ordered YSc$_{0.5}$In$_{0.5}$N$_{2}$ (Cmmm), +2.4% (001) biaxial strain, out-of-plane dimension fixed by r²SCAN => E$_{strain}$ 19.94 meV per atom, average of the two in-plane principal stresses (tension taken as positive) 9.397 GPa
iron nickel zinc nitride FeNi$_{2}$ZnN (P4/mmm) by HSE => average volume per atom 10.9 Å^3/atom
Co-Pt compound CoPt$_{3}$ (C2/m) by GGA-PBEsol => magnetization M 0.70 μ_B/atom; vs experiment: Co0.25Pt0.75 (Pm-3m): saturation moment per atom = 0.61 μB
tetragonal SrHfO$_{3}$ (I4/mcm), +1.5% (110) biaxial strain, out-of-plane dimension fixed by r²SCAN => static dielectric constant 41.7; vs experiment: unstrained SrHfO3 (orthorhombic perovskite, Pnma): static permittivity = 26.2 (300 K, parallel-plate capacitance)
SrBi2O4 (C2/m), -1% uniaxial strain along [001] by HSE06+D3(BJ) => average volume per atom 17.1 Å^3/atom
Li2GeO3 (Cc) by MACE-MPA-0+D3(BJ) (machine-learned potential) => average volume per atom 10.7 Å^3/atom; vs experiment: Li2GeO3 (Cmc21): volume = 10.66 Å³/atom (diffraction)
Mg$_{4}$Hg$_{2}$Te$_{5}$S (P1) by PET-OMAD-S (machine-learned potential) => average volume per atom 31.8 Å^3/atom
Ta3NbAs4 (C2) by GGA-PBEsol => E$_{f}$ -0.65 eV atom⁻¹
ordered Mg$_{0.5}$Zn$_{0.5}$O (Cmmm) by DFT-LDA => calculated VBM–CBM gap 2.02 eV; vs experiment: Mg0.5Zn0.5O (alloy): band gap = 4.5 eV (film, metastable solid solution)
Li$_{2}$CdSiSe$_{4}$ (I$\bar{4}$) by PET-MAD-S 1.6 (machine-learned potential) => E$_{f}$ -0.97 eV atom⁻¹
CsRbNiO2 (Cmcm) by HSE => density 4.082 g/cm^3, mean nearest-neighbour distance 2.193 Å, unit cell dimension a 6.143 Å, b lattice parameter 13.40 Å, c 6.109 Å, mean interatomic distance between cesium and its 5 nearest neighbouring atoms 3.077 Å
ordered CaAs$_{0.25}$P$_{2.75}$ (P1), biaxially strained by +2% in the (100) plane by r²SCAN => unit cell dimension a 5.874 Å, b lattice parameter 7.969 Å, c 8.512 Å, density 2.590 g/cm^3, mean nearest-neighbour distance 2.383 Å, smallest first-neighbour distance of calcium 2.898 Å